According to r2SCAN+U, K2Co(SeO3)2 (space group C2/m) has a volume of 17 Å³/atom.

According to r2SCAN+U, CuCoInO4 (space group Cm) has a volume of 12 Å³/atom.

At the DFT-r2SCAN level, Hf3WN6 (space group Ibca) shows a volume of 12 Å³/atom.

According to DFT-r2SCAN, Ni4Pd4CuCd (space group P4/mmm) has a volume of 13 Å³/atom.

At the rev-vdW-DF2 level, NO2 (space group P-1) shows a volume of 12 Å³/atom. Experimentally, NO2 (P21/c) has a volume of 13.54 Å³/atom (228 K, diffraction).

At the DFT-r2SCAN level, AgTiVO5 (space group C2/m) shows a volume of 12 Å³/atom.

According to r2SCAN+rVV10, MoMnRu6 (space group P-6m2) has a volume of 14 Å³/atom.

At the r2SCAN+rVV10 level, LaWO5 (space group P-1) shows a volume of 13 Å³/atom.

At the r2SCAN+U level, BaCoInO4 (space group P212121) shows a volume of 15 Å³/atom.

According to r2SCAN+rVV10, NdAlBi2 (space group P21/m) has a volume of 30 Å³/atom.

At the DFT-r2SCAN level, K2Ba3Pd4O8 (space group Pm) shows a volume of 18 Å³/atom.

According to r2SCAN+U, Pt2CrTiO6 (space group Pm) has a volume of 11 Å³/atom.